Zr4Al5B3 (P-6m2) by TM → mean atomic volume 15 Å³/atom
orthorhombic B$_{4}$Se$_{4}$ClF$_{3}$ (Amm2, #38) by rVV10 → mean atomic volume 22 Å³/atom
trigonal HfNb$_{3}$S$_{6}$Te$_{2}$ (P3m1, #156) by rVV10 → computed band gap E$_{g}$ 0.0 eV
trigonal W$_{2}$RuCuAl$_{8}$ (P312, #149) by DFT-PBEsol → computed band gap E$_{g}$ 0.0 eV
Ti3Te (P63/mmc) by DFT (LDA) → mean atomic volume 17 Å³/atom
AlLa2 (C2/c) by hybrid DFT (HSE06) → DOS within ~0.2 eV of E$_{F}$ 0.883 states/eV per atom
CaAl4 (I4/mmm) by DFT (r2SCAN) → computed band gap E$_{g}$ 0.0 eV
AgI (Fm-3m) by DFT-PBEsol → average high-frequency dielectric constant 8.272, polarization-averaged long-wavelength refractive index 2.876, optical anisotropy Δn (n$_{e}$ − n$_{o}$) 0.000; vs experiment: AgI (iodyrite, P63mc): size of the birefringence 0.01 (single crystal, at 589 nm); AgI (phase not stated): electronic permittivity 4.91 (low temperature); AgI (wurtzite, P63mc): refractive index 2.22
tetragonal Zr$_{2}$CuGe (P4/mmm, #123), keeping the Ti$_{2}$CuGe lattice by N12 (remark: without LO-TO splitting) → highest-frequency Γ mode without LO–TO splitting 325 cm-1
ScV3B8 (P6/mmm) by LDA+SOC → computed band gap E$_{g}$ 0.0 eV
monoclinic KRbLi$_{2}$ZrTe$_{4}$ (P2, #3) by SevenNet-l3i5 (machine-learned potential) → formation energy from the elements -1.0 eV atom⁻¹
orthorhombic Na$_{3}$NbS$_{2}$Se$_{2}$ (Fmm2, #42) by DFT-PBEsol → hole effective mass (harmonic mean over directions) 0.705 mₑ, modulus of rigidity (Hill average) 8.41 GPa, Hill-averaged Young's modulus 22.48 GPa, Hill-averaged Poisson ratio 0.337, longitudinal sound velocity v$_{l}$ (polycrystalline) 3.189 km s⁻¹
orthorhombic ordered HgPbTe$_{1.5}$Se$_{0.5}$ (Fmm2, #42) by DFT-PBEsol → formation energy from the elements -0.1 eV atom⁻¹
Ga5AlN6 (Cmmm) by hybrid DFT (HSE06) → computed band gap E$_{g}$ 2.1 eV
tetragonal Ta$_{4}$CoSi (I422, #97), -0.8% [110] uniaxial strain by hybrid DFT (HSE06) → computed band gap E$_{g}$ 0.0 eV
tetragonal AuAlSe$_{2}$ (I$\bar{4}$2d, #122) by DFT (r2SCAN) → mean atomic volume 24 Å³/atom
ScAlN2 (P4/mmm), +1.6% biaxial strain in the (001) plane by DD-r2SCANH → computed band gap E$_{g}$ 1.9 eV
tetragonal FeGa$_{2}$Se$_{4}$ (I$\bar{4}$, #82) by DFT-PBEsol → mean atomic volume 23 Å³/atom
orthorhombic ordered Cd$_{0.25}$Mg$_{0.5}$Zn$_{0.25}$Se$_{0.25}$Te$_{0.75}$ (Amm2, #38) by DFT-PBEsol → electron effective mass 0.14 mₑ
tetragonal HgBeC$_{4}$N$_{4}$S$_{4}$ (I$\bar{4}$, #82) by hybrid DFT (HSE06) → electron effective mass 2.35 mₑ
M'-yttrium orthotantalate, applied [010]–[100] shear of +1.5% by hybrid DFT (HSE06) → computed lowest direct bandgap 6.144 eV, strain energy E$_{s}$ 0.637 meV per atom, shear stress 1.108 GPa; vs experiment: unstrained YTaO4 (C2/c): band gap 5.0 eV (transmittance)
trigonal HfMoS$_{2}$Te$_{2}$ (P$\bar{3}$m1, #164) by rVV10 → DOS within ~0.2 eV of E$_{F}$ 0.555 states/eV per atom, spin polarization P close to the Fermi level 64.25 %, maximum local spin moment 1.794 μ_B
monoclinic ordered CsNaCdTe$_{1.5}$Se$_{0.5}$ (C2, #5) by PET-OMAD-S (machine-learned potential) → mean atomic volume 34 Å³/atom
orthorhombic ordered Ta$_{0.25}$Nb$_{0.75}$VAl (Pmm2, #25), ε$_{biax}$ = +0.5% in the (001) plane by DFT (r2SCAN) → longest Al–X distance (X = first-shell neighbor) 3.036 Å, (001) out-of-plane strain -0.403 %
trigonal AlSiTe$_{3}$ (P$\bar{3}$1m, #162) by r2SCAN+rVV10 → density ρ 4.987 g cm⁻³, average nearest-neighbor distance 2.530 Å, lattice parameter a 6.863 Å, length of lattice vector c 7.149 Å, mean bond length between the Al site and its 6 nearest neighbours 2.839 Å
1T-platinum disulphide, under biaxial strain of +3% in the (10$\bar{1}$0) plane, other dimensions fixed by optB88-vdW → lowest Γ-point phonon frequency excluding acoustic modes (imaginary reported as negative) 272.4 cm-1
monoclinic ZnPdPtSi$_{2}$ (C2, #5) by DFT (r2SCAN) → mean atomic volume 16 Å³/atom
trigonal Pb$_{3}$Sn$_{3}$S$_{4}$Se$_{2}$ (P3m1, #156), -1% [0001] uniaxial strain by N12 → lowest Γ-point phonon frequency excluding acoustic modes (imaginary reported as negative) -29.55 cm-1
hexagonal LuAlSn (P$\bar{6}$m2, #187) by PET-OMat-S (machine-learned potential) → stiffness matrix element C11 82.00 GPa, stiffness matrix element C12 83.47 GPa, stiffness matrix element C13 48.32 GPa, stiffness matrix element C33 104.8 GPa, stiffness matrix element C44 35.38 GPa
rhombohedral ordered Mg$_{0.8}$Zn$_{0.2}$Se (R3m, #160), +1.5% [1$\bar{1}$00] uniaxial strain by DFT (r2SCAN) → computed lowest direct bandgap 2.473 eV
trigonal Rh$_{2}$In$_{3}$ (P$\bar{3}$m1, #164), -0.8% [0001] uniaxial strain by hybrid DFT (HSE06) → DOS within ~0.2 eV of E$_{F}$ 0.530 states/eV per atom, strain energy E$_{s}$ 0.814 meV per atom, tension-positive uniaxial stress -1.493 GPa
trigonal SnPt$_{2}$S$_{4}$Se$_{2}$ (P3m1, #156), +3% [1$\bar{1}$00] uniaxial strain by rVV10 (remark: doubtful: the gap is so narrow that the bands may be crossed or inverted) → computed band gap E$_{g}$ 0.0 eV